formula, symmetry, system, method, remark, result, experimental value
GaP, P4₂/mnm, -, DFT-LDA, -, calculated band gap 1.0 eV, "GaP (sphalerite, F-43m): band gap = 2.24 eV (298 K)"
Bi₂SnZn, I4̄2d, -, GGA-PBEsol, -, E_f 0.1 eV atom⁻¹, -
Ge₂Si, P3̄m1, (0001)-plane biaxial strain: +0.75%, r2SCANh, -, calculated minimum direct energy gap 1.104 eV, -
InZn₂Ca, P4/mmm, -, MS2, doubtful, mean Fermi velocity ⟨v_F⟩ 8.420 10⁵ m/s, -
GaAlIn₂S₄, I4̄2m, -, GGA-PBEsol, -, DOS within ~0.2 eV of E_F 0.063 states/eV per atom; Hill shear modulus 26.22 GPa; E_VRH 64.52 GPa; elastic constant C11 74.00 GPa; elastic constant C12 24.61 GPa; elastic constant C13 12.11 GPa, -
SnTiS₄, P3m1, -, r2SCAN+D3(BJ), -, average electron effective mass 0.90 m_0, -
GaSnIO6, P312, -, GGA-PBEsol, doubtful: two programs disagree under PBEsol, static ε_r 29, -
Al₂GaSb₃, P3m1, under 2 GPa pressure, GGA-PBEsol, without LO-TO splitting, maximum zone-center phonon frequency (no LO-TO splitting) 335 cm-1, -
FeRuGa6, Pmn21, -, DFT-LDA, -, average electron effective mass 0.79 m_0, -
BeZn3Te4, P-43m, -0.75% biaxial strain in the (111) plane, PBEsol+D3(BJ), -, "lowest optical phonon frequency at Γ (imaginary shown as negative) 51.14 cm-1; relative permittivity ε_r (electronic contribution, averaged over directions) 8.596; n_avg (long-wavelength limit, mean over directions) 2.932; birefringence Δn (n_e − n_o) 0.016", -
Pb₂Ag₂ScCa, P3̄m1, -, PET-OMat-S (machine-learned potential), -, average volume per atom 25 Å³/atom, -
SnMo₃S₇Te, P3m1, uniaxially strained by +0.5% along [11̄00], r2SCAN+D3(BJ), -, average volume per atom 20 Å³/atom, -
ScAu2Zn, Fm-3m, -, optB88-vdW, -, average volume per atom 18 Å³/atom, -
Al₂TiSr₃O₉, P3̄m1, -, GGA-PBEsol, -, DOS within ~0.4 eV of E_F 0.561 states/eV per atom; Hill shear modulus 98.73 GPa; E_VRH 247.9 GPa; elastic constant C11 301.2 GPa; elastic constant C12 103.8 GPa; elastic constant C13 101.6 GPa, -
Zn₄PdCu₂, I4/mmm, -, GGA-PBEsol, -, average volume per atom 14 Å³/atom, -
SrPAs, Cmcm, -, PET-OMat-S (machine-learned potential), -, E_f -0.6 eV atom⁻¹, -
In₂CuAgNi₂, P3m1, -, SevenNet-l3i5 (machine-learned potential), -, E_f 0.0 eV atom⁻¹, -
AlTiCo₁₀, Imm2, -, GAM, doubtful, DOS within ~0.4 eV of E_F 1.187 states/eV per atom; spin polarization near the Fermi level -68.07 %; largest atomic spin magnetic moment 1.692 μ_B; ΔH_mix relative to Co₅Al (P6̄2m) and Co₅Ti (P6̄2m) 8.726 meV atom⁻¹, -
GaAl3BP5, R3m, -, r2SCAN meta-GGA, -, average volume per atom 19 Å³/atom, -
δ-SnAu, -, (0001)-plane biaxial strain: -1.2%, HSE06 hybrid DFT, -, lowest optical phonon frequency at Γ (imaginary shown as negative) 56.95 cm-1, -
SnZn₂BaGe, Imm2, -, GGA-PBEsol, -, E_f -0.4 eV atom⁻¹, -
SnCdLi₂Te₃Se, Cm, -, HSE06 hybrid DFT, -, calculated band gap 1.6 eV, -
Ge₃SiC₄, P6̄m2, -, r2SCAN+rVV10, -, E_f 0.7 eV atom⁻¹, -
NiCu2, I4/mmm, "-2.4% uniaxial strain along [110], other dimensions held", PET-OMAD-S (machine-learned potential), -, lowest optical phonon frequency at Γ (imaginary shown as negative) 156.6 cm-1, -
Y2Pt3Si, R-3m, -, r2SCAN meta-GGA, -, resistivity ρ at 300 K 18 μΩ-cm, -
AlNiPtCo₂Si, I2₁2₁2₁, -, PET-OMat-S (machine-learned potential), -, transverse sound velocity v_t of the polycrystalline aggregate 2.088 km s⁻¹; Debye characteristic temperature from elastic data 293.4 K, -
Li₃ClI₂, Imm2, (001)-plane biaxial strain: -0.75%, HSE06 hybrid DFT, -, calculated band gap 5.2 eV, -
HfTi2S3, P-62c, -, HSE06 hybrid DFT, -, calculated band gap 0.0 eV, -
GaAl4N2P3, I-4m2, -, HSE06 hybrid DFT, -, calculated band gap 0.6 eV, -
MgS₂, R3̄m, -, HSE06 hybrid DFT, -, average volume per atom 20 Å³/atom, -
Hf5Ni, P4/mmm, -, PBEsol+DMFT, -, calculated band gap 0.0 eV, -
GaNaO₂, I4̄2d, (100)-plane biaxial strain: -1%, r2SCAN meta-GGA, -, average volume per atom 13 Å³/atom, unstrained GaNaO2 (Pna21): volume = 13.12 Å³/atom (diffraction)